| crystal | space group | case | method | remark | result | observed |
|---|---|---|---|---|---|---|
| HfVSe4 | - | freestanding sheet, in-plane εxx = εyy = +1% | HSE06 hybrid DFT | - | calculated Eg 0.00 eV | - |
| monoclinic GeSSe | C2 | chemically ordered, I212121 | GGA-PBEsol | - | average volume per atom 25.1 Å^3/atom | - |
| Sr4ScNbO8 | C2/m | - | GGA-PBE | doubtful | reciprocal of the direction-averaged inverse hole effective mass 1.822 m₀ | - |
| SnGe3 | P3m1 | +0.8% biaxial strain in the (0001) plane | r2SCAN meta-GGA | - | D(E) averaged from about 0.2 eV below to about 0.2 eV above EF 0.045 states/eV per atom | - |
| 6H-SiC | - | initial space group P63mc, form 2 | r2SCAN meta-GGA | - | total-energy difference E − E_P3m1 -0.27 meV atom⁻¹ | - |
| rhombohedral Ta5C2N3 | R-3m | pressure: 8 GPa | DFT-LDA | - | average volume per atom 10.3 Å^3/atom | - |
| In4Se3S | - | sheet, +0.8% biaxial strain in its plane | GGA-PBE | - | electron band mass 0.19 m₀ | - |
| hexagonal Ti3Co3Ge2Si | P-6 | +1.2% strain applied along the [1-100] axis | MACE-MPA-0 (machine-learned potential) | - | strain energy Es 0.888 meV atom⁻¹; σ_uniaxial (tensile > 0) 1.730 GPa | - |
| TiSn2S6 | - | freestanding sheet, in-plane εxx = εyy = +2.25% | GGA-PBEsol | doubtful: the k-points may have missed a band edge, or a crossing of bands | electron band mass 0.92 m₀ | - |
| InBi | F-43m | - | MACE-MPA-0 (machine-learned potential) | - | bulk modulus 33 GPa | - |
| monoclinic MnSbSe2I | C2/m | FM ordering | r2SCAN0 | - | maximum local spin moment 4.567 Bohr magnetons | - |
| HfSe2 | - | freestanding sheet, in-plane εxx = εyy = +0.5% | GGA-PBE | - | ionisation energy 6.48 eV | - |
| YScAlN3 | Imm2 | - | DFT-LDA | without LO-TO splitting | highest Γ-point phonon frequency 617 cm^-1 | - |
| tetragonal TaNiAl2 | I4/mmm | pressure: 4.5 GPa | MACE-MPA-0 (machine-learned potential) | - | average volume per atom 14.6 Å^3/atom | - |
| tetragonal BiYO2Te | I4mm | - | DFT-LDA | - | average volume per atom 18.6 Å^3/atom | - |
| rhombohedral YAlO3 | R-3 | (0001) in-plane biaxial strain of +1.5%, no out-of-plane cell relaxation | HSE06@PBE | - | calculated minimum direct band gap 6.590 eV | - |
| tetragonal CsRbOs4O12 | I-4m2 | - | MACE-MPA-0 (machine-learned potential) | doubtful | formation energy per atom -1.38 eV atom⁻¹ | - |
| TaRuSi | Ima2 | +1% biaxial strain in the (001) plane | GGA-PBEsol | - | D(E) averaged from about 0.4 eV below to about 0.4 eV above EF 0.686 states/eV per atom; strain energy Es 3.275 meV atom⁻¹; average in-plane stress (tensile positive) 3.778 GPa | - |
| zinc blende GaP | F-43m | - | GGA-PBEsol | - | unit-cell parameter a 5.437 Å; density ρ 4.161 g/cm3; average nearest-neighbor distance 2.354 Å | a = 5.45 Å (zincblende, 300 K), density 4.13 g/cm³ (theoretical density) |
| Sc2Sb2S3Te3 | Cm | - | GGA-PBE | doubtful: it includes the strain energy of another functional's geometry | formation energy per atom -0.85 eV atom⁻¹ | - |
| rhombohedral NaNCO | R3m | - | r2SCAN meta-GGA | - | wavenumber of the lowest-lying optical phonon at the Brillouin zone centre (negative if imaginary) 124.4 cm^-1; orientationally averaged electronic relative permittivity εr,∞ 2.139; n_avg (long-wavelength limit, mean over directions) 1.463; extraordinary minus ordinary refractive index 0.243 | refractive index 1.629 (powder, at 589 nm, along c, grain immersion) |
| monoclinic CuZn3O4 | Cm | - | SevenNet-l3i5 (machine-learned potential) | - | wavenumber of the lowest-lying optical phonon at the Brillouin zone centre (negative if imaginary) 67.11 cm^-1 | - |
| tetragonal CaTiO2Se | P4/mmm | - | GGA-PBE | - | formation energy per atom -2.31 eV atom⁻¹ | - |
| monoclinic RuAs4 | P2_1/c | under biaxial strain of -2% in the (100) plane | GGA-PBE | doubtful: the gap is so narrow that the bands may be crossed or inverted | calculated minimum direct band gap 0.260 eV | - |
| ScInSe2Te | - | freestanding sheet | PW91 | - | calculated minimum direct band gap 1.039 eV | - |
| wurtzite CdS | P63mc | - | GGA-PBEsol | - | calculated minimum direct band gap 1.050 eV | band gap 2.42 eV (bulk) |
| tetragonal BaSrTi2O6 | P4/mmm | (100) in-plane biaxial strain of +1.5%, no out-of-plane cell relaxation | GGA-PBEsol | - | strain energy Es 6.883 meV atom⁻¹; average in-plane stress (tensile positive) 5.989 GPa | - |
| hexagonal ScTlS2 | P6_3/mmc | under biaxial strain of -1.2% in the (10-10) plane | HSE06 hybrid DFT | - | calculated minimum direct band gap 2.549 eV | - |
| rhombohedral ordered Mg0.5Zn0.5Se | R-3m | - | PET-MAD-S 1.6 (machine-learned potential) | doubtful: the cell is unstable against strain in DFT | bulk modulus 71 GPa | - |
| orthorhombic SbB3N4 | Pmm2 | at the lattice parameters of AlB3N4 | DFT-LDA | - | D(E) averaged from about 0.2 eV below to about 0.2 eV above EF 0.362 states/eV per atom | - |
| orthorhombic BaSnO3 | Imma | +1.6% strain applied along the [001] axis | PET-MAD-S 1.6+D3(BJ) (machine-learned potential) | doubtful | average volume per atom 14.1 Å^3/atom | unstrained BaSnO3 (Pm-3m): volume 13.87 Å³/atom (diffraction) |
| ZrHf2S4Se2 | P3m1 | -0.5% biaxial strain in the (0001) plane | PBE0 | - | calculated minimum direct band gap 2.702 eV | - |